When KLi2SeCl (I4mm) is calculated with HSE06, the mass density is 2.353 g cm⁻³, the mean nearest-neighbour distance is 2.664 Å, the unit-cell parameter a is 4.185 Å, the c is 13.49 Å and the mean bond length between the K site and its 20 nearest neighbours is 3.868 Å.
When orthorhombic β-lithium aluminum oxide is calculated with optPBE-vdW, the formation energy from the elements is -3.0 eV atom⁻¹. When LiAlO2 (P41212) is measured, the formation enthalpy is -1190 kJ/mol (298 K, Kubaschewski's thermochemical tables).
When POFCl₂ (P2₁/c, #14) (under 4 GPa) is calculated with DD-RSH-CAM, the theoretical direct band gap is 9.733 eV.
When Sr8SbAs3 (Amm2) is calculated with PBEsol, the G_H is 22.67 GPa, the Young's modulus (Voigt–Reuss–Hill average) is 55.08 GPa, the ω_max(Γ) of the simulation cell is 163.4 cm-1, the alloy formation enthalpy from the I4/mmm parent compounds Sr₂Sb and Sr₂As is 8.315 meV/atom, the Voigt-Reuss-Hill Poisson ratio ν_VRH is 0.215 and the polycrystalline longitudinal elastic wave velocity v_l is 3.754 km s⁻¹.
We ran r2SCAN on Ti6InPb (Pm-3) and found that its Voigt-Reuss-Hill Poisson ratio ν_VRH is 0.327, its polycrystalline longitudinal elastic wave velocity v_l is 5.039 km s⁻¹, its speed of sound (shear waves, polycrystal) is 2.557 km s⁻¹ and its Debye temperature from elastic constants is 324.4 K.
When Li₂MgBr₄ (Cmmm, #65) is calculated with PBE0, the volume per atom is 24 Å³/atom.
We ran PET-OMAD-S (machine-learned potential) on Sc₄CS₃ (I4/mmm, #139) and found that its compression modulus is 105 GPa.
We ran GAM on ordered AlP₀.₄Sb₀.₆ (R3m, #160) (lattice parameters set to Ga₅P₂Sb₃ values) and found that its theoretical direct band gap is 0.265 eV.
We ran vdW-DF-cx on LaAuCuGa (R3m, #160) (lattice parameters set to LaNiCuGa values) and found that its density of electronic states g(E) within roughly 0.2 eV on either side of the Fermi level is 0.659 states/eV per atom and its Fermi-surface average of v_F is 4.144 10⁵ m/s.
When ordered InP₀.₅Sb₀.₅ (Cm, #8) is calculated with PBEsol, the compression modulus is 53 GPa.
When ZrOHI (R3̄m, #166) is calculated with HSE06+D3(BJ), the theoretical direct band gap is 3.178 eV, the hole eff. mass (directional harmonic avg.) is 0.475 mₑ, the G_H is 36.51 GPa, the Young's modulus (Voigt–Reuss–Hill average) is 91.99 GPa, the elastic modulus C11 is 195.8 GPa and the elastic modulus C12 is 52.33 GPa.
We ran SCAN on L12 MgAl₃ (lattice parameters set to MgGa₃ values) (remark: doubtful) and found that its Fermi-surface average of v_F is 13.29 10⁵ m/s.
We ran LDA on cesium lead bromide (R3̄c, #167) (-3% (0001) biaxial strain) and found that its minimum optical phonon frequency ω_min at the Γ point (imaginary modes negative) is -31.28 cm-1.
We ran r2SCAN on Ga₃AlN₃As (Cm, #8) and found that its volume per atom is 13 Å³/atom.
When Al₃NPAs (P3m1, #156) (uniaxially strained by +2% along [11̄00]) is calculated with r2SCAN+D4, the volume per atom is 18 Å³/atom.
We ran optB88-vdW on SrAlGaS₄ (I222, #23) (remark: doubtful) and found that its CBM effective mass is 0.49 mₑ.
We ran PET-OMat-S (machine-learned potential) on ordered Al₀.₅In₀.₅Sc (P4/mmm, #123) and found that its formation energy from the elements is -0.4 eV atom⁻¹.
We ran PET-MAD-S 1.6 (machine-learned potential) on Rh₂PdSn (I4/mmm, #139) and found that its elastic modulus C44 is 102.7 GPa, its Voigt-Reuss-Hill Poisson ratio ν_VRH is 0.353, its polycrystalline longitudinal elastic wave velocity v_l is 4.632 km s⁻¹, its speed of sound (shear waves, polycrystal) is 2.206 km s⁻¹ and its Debye temperature from elastic constants is 296.9 K.
When Cs2Li2SeTe (P4mm) is calculated with HSE06, the CBM effective mass is 0.39 mₑ.
When Cd4SSeTe2 (Cm) is calculated with HSE06, the minimum optical phonon frequency ω_min at the Γ point (imaginary modes negative) is 33.65 cm-1.
When Sc₂AlN₃ (P3̄m1, #164) (+2.4% (0001) biaxial strain) is calculated with PBEsol, the volume per atom is 11 Å³/atom.
When AgGeSiAsP2 (P1) is calculated with PBEsol, the formation energy from the elements is 0.0 eV atom⁻¹.
We ran HSE06 on Mn3Ga (Fm-3m) (remark: without LO-TO splitting) and found that its highest optical phonon frequency at Γ is 210 cm-1.
We ran r2SCAN+rVV10 on TiPtIn (P6₃/mmc, #194) and found that its volume per atom is 17 Å³/atom.
When Ca2Ni3Sn (R-3m) is calculated with HSE06 (remark: doubtful: it includes the strain energy of another functional's geometry), the formation energy from the elements is -0.3 eV atom⁻¹.
We ran PBEsol on CdGa4P4Se (R3m) and found that its compression modulus is 77 GPa.
When ordered Al₁.₅Ga₀.₅S₂Se (Cm, #8) is calculated with RS-DDH, the theoretical direct band gap is 4.224 eV.
When SrAgSn (Imm2, #44) is calculated with PBEsol, the formation energy from the elements is -0.6 eV atom⁻¹.
When ordered Hf₀.₅Ti₀.₅SnC₂ (P3m1, #156) is calculated with PBEsol, the formation energy from the elements is 0.3 eV atom⁻¹.
When copper antimony ditelluride (Pnma, #62) is calculated with r2SCAN, the theoretical VBM–CBM gap is 0.5 eV.
We ran HSE06 on HfRuCoGa (F-43m) and found that its formation energy from the elements is -0.6 eV atom⁻¹.
When SnCdSeTe (Pmc21) (on the lattice of SnGeSeTe) is calculated with r2SCAN+rVV10, the minimum optical phonon frequency ω_min at the Γ point (imaginary modes negative) is 16.86 cm-1.